Simulation summary

InCdS2Cl [P2/m, no. 10]
functional: MACE-MPA-0 (machine-learned potential)
volume: 25 Å³ per atom

Ga2In2Se3Te [Cm, no. 8], +3% biaxial strain in the (100) plane
functional: PBE+D3(BJ)
volume: 29 Å³ per atom

NiSi [Pmmn, no. 59], +1% uniaxial strain along [010]
functional: PET-OMat-S (machine-learned potential)
volume: 12 Å³ per atom
experimental value: unstrained NiSi (Pnma): volume 12.09 Å³/atom (diffraction)

HfZrO4 [P-4m2, no. 115]
functional: PET-OMat-S (machine-learned potential)
volume: 11 Å³ per atom

SnS [P4/nmm, no. 129]
functional: r²SCAN+rVV10
volume: 25 Å³ per atom
experimental value: SnS (Pnma): volume 24.54 Å³/atom (diffraction)

MnTlPO4 [P21/c, no. 14]
functional: PBE+U
volume: 16 Å³ per atom

PtMg [P213, no. 198]
functional: PET-MAD-S 1.6 (machine-learned potential)
volume: 16 Å³ per atom

rocksalt CsH
functional: GGA-PBEsol
volume: 30 Å³ per atom
experimental value: volume 32.40 Å³/atom (diffraction)